Simulation summary

compound, space group, system, method, remark, result, experiment
ScCu2, I4/mmm, -, PBEsol, -, DOS within ~0.2 eV of E_F 0.385 states/eV per atom; average v_F 5.022 10⁵ m/s; melting point 1099 K, melting point 1263 K
MnCuF4, Cmmm, -, PBEsol, -, DOS within ~0.2 eV of E_F 0.449 states/eV per atom; spin polarization near E_F 100 %; max. atomic spin moment m_s 4.166 Bohr magnetons, -
BaAl2SnO6, P4/mmm, -, PBEsol, -, DOS within ~0.2 eV of E_F 0.249 states/eV per atom, -
β-brass (CuZn), Pm-3m, -, PBE, -, DOS within ~0.2 eV of E_F 0.252 states/eV per atom; average v_F 12.84 10⁵ m/s; G_H 32.65 GPa; VRH Young's modulus 89.47 GPa; C11 122.3 GPa; C12 111.0 GPa, "shear modulus 36.9 GPa (298 K, Hill average of single-crystal elastic constants, ultrasonic), C11 129.1 GPa (bcc, single crystal, ordered), C12 109.7 GPa (298 K, adiabatic); CuZn (bcc): Young's modulus 98.067 GPa (polycrystal)"
Hf3ZrC2N2, I4/mmm, -2.25% biaxial strain in the (001) plane, WC, -, DOS within ~0.2 eV of E_F 0.220 states/eV per atom, -
IrPdGe, P4/nmm, -, rSCAN, -, DOS within ~0.2 eV of E_F 0.622 states/eV per atom, -
ordered TaAs0.5P0.5, Imm2, -1% biaxial strain in the (001) plane, r2SCAN, -, DOS within ~0.2 eV of E_F 0.121 states/eV per atom; energy difference ΔE with respect to the unstrained lattice 4.032 meV/atom; mean in-plane stress σ_∥ (positive = tensile) -3.882 GPa, -
Ag2PdGe, P3m1, at 5 GPa, r2SCAN, "doubtful: the k-mesh, or the interpolation on it, may be too coarse", DOS within ~0.2 eV of E_F 0.326 states/eV per atom; average v_F 7.242 10⁵ m/s, -
TiHfCN, P4/mmm, -1.6% biaxial strain in the (100) plane, PBEsol, -, DOS within ~0.2 eV of E_F 0.292 states/eV per atom; average v_F 6.717 10⁵ m/s; energy difference ΔE with respect to the unstrained lattice 11.07 meV/atom; mean in-plane stress σ_∥ (positive = tensile) -10.41 GPa, -
beta-NiMn, -, on the lattice of NiTi, r2SCAN, -, DOS within ~0.2 eV of E_F 0.453 states/eV per atom; average v_F 4.546 10⁵ m/s; spin polarization near E_F -27.02 %; max. atomic spin moment m_s 3.919 Bohr magnetons, -
GeTiCSn, P3m1, on the lattice of GeSiCSn, LDA, -, DOS within ~0.2 eV of E_F 0.246 states/eV per atom; average v_F 1.821 10⁵ m/s, -
β-tin silicon, I4_1/amd, +2.4% uniaxial strain along [110], GFN1-xTB (tight binding), -, DOS within ~0.2 eV of E_F 0.537 states/eV per atom; average v_F 8.132 10⁵ m/s; energy difference ΔE with respect to the unstrained lattice 5.701 meV/atom; axial stress under uniaxial loading (tensile positive) 4.599 GPa, -
B2 AuZn, Pm-3m, at 10 GPa, r2SCAN, -, DOS within ~0.2 eV of E_F 0.216 states/eV per atom; average v_F 16.03 10⁵ m/s, -
W4N3, I4/mmm, -, r2SCAN, -, DOS within ~0.2 eV of E_F 0.675 states/eV per atom, -
CoPtCu, P3m1, +0.8% biaxial strain in the (0001) plane, PBE, -, DOS within ~0.2 eV of E_F 0.952 states/eV per atom; average v_F 3.590 10⁵ m/s; spin polarization near E_F -63.25 %; max. atomic spin moment m_s 1.755 Bohr magnetons, -
W4GaAlC2, P-6m2, on the lattice of Cr4GaAlC2, optB88-vdW, -, DOS within ~0.2 eV of E_F 0.461 states/eV per atom, -
MnS (manganese sulfide), P6_3/mmc, at 2.5 GPa, PBEsol, doubtful, DOS within ~0.2 eV of E_F 0.370 states/eV per atom, -
Hf4CN3, Pm-3m, +1% biaxial strain in the (001) plane, rev-vdW-DF2, -, DOS within ~0.2 eV of E_F 0.270 states/eV per atom; energy difference ΔE with respect to the unstrained lattice 4.583 meV/atom; mean in-plane stress σ_∥ (positive = tensile) 6.064 GPa, -
3R-TaS2, R3m, at 1 GPa, rev-vdW-DF2, -, DOS within ~0.2 eV of E_F 0.773 states/eV per atom; average v_F 2.657 10⁵ m/s, -
hcp Y, P63/mmc, +1.5% uniaxial strain along [11-20], BLYP, -, DOS within ~0.2 eV of E_F 2.042 states/eV per atom; average v_F 2.508 10⁵ m/s; energy difference ΔE with respect to the unstrained lattice 1.245 meV/atom; axial stress under uniaxial loading (tensile positive) 0.853 GPa, -
MoAg, Cmmm, "+2.4% uniaxial strain along [100], other dimensions held", LDA, -, DOS within ~0.2 eV of E_F 0.688 states/eV per atom; average v_F 5.727 10⁵ m/s, -
CeLaZn4, Imm2, -0.75% biaxial strain in the (001) plane, PBEsol, doubtful, DOS within ~0.2 eV of E_F 1.528 states/eV per atom; spin polarization near E_F 28.52 %, -
La2RuAlO6, P4/mmm, -, WC, -, DOS within ~0.2 eV of E_F 0.358 states/eV per atom; max. atomic spin moment m_s 0.000 Bohr magnetons, -
TiNbRu4Al2, P4/mmm, "+2% biaxial strain in the (001) plane, other dimensions held", vdW-DF, -, DOS within ~0.2 eV of E_F 0.682 states/eV per atom; energy difference ΔE with respect to the unstrained lattice 16.67 meV/atom; mean in-plane stress σ_∥ (positive = tensile) 8.350 GPa, -
NaFe2O3, P-3m1, -, PBE, not the ground state; doubtful, DOS within ~0.2 eV of E_F 0.349 states/eV per atom; spin polarization near E_F -97.44 %, -
K2WCl6, Fm-3m, -, r2SCAN, -, DOS within ~0.2 eV of E_F 1.150 states/eV per atom, -
ordered W0.5Mo0.5N, P3m1, -, PBEsol, -, DOS within ~0.2 eV of E_F 0.677 states/eV per atom, -
ordered Sn0.5Ge0.5N, P-6m2, on the lattice of ZnGeN2, LDA, -, DOS within ~0.2 eV of E_F 0.432 states/eV per atom, -
VTaSi2, Pmmm, -, PBEsol, -, DOS within ~0.2 eV of E_F 0.593 states/eV per atom; average v_F 5.247 10⁵ m/s, -
AgIn, P-6m2, "+4.5% biaxial strain in the (0001) plane, other dimensions held", PBE, -, DOS within ~0.2 eV of E_F 0.326 states/eV per atom; average v_F 11.20 10⁵ m/s; energy difference ΔE with respect to the unstrained lattice 25.66 meV/atom; mean in-plane stress σ_∥ (positive = tensile) 3.823 GPa, -
TiTa2NbN4, P2/m, at 6 GPa, WC, -, DOS within ~0.2 eV of E_F 0.431 states/eV per atom, -
W4Nb, I4/mmm, -, SCAN, -, DOS within ~0.2 eV of E_F 0.314 states/eV per atom, -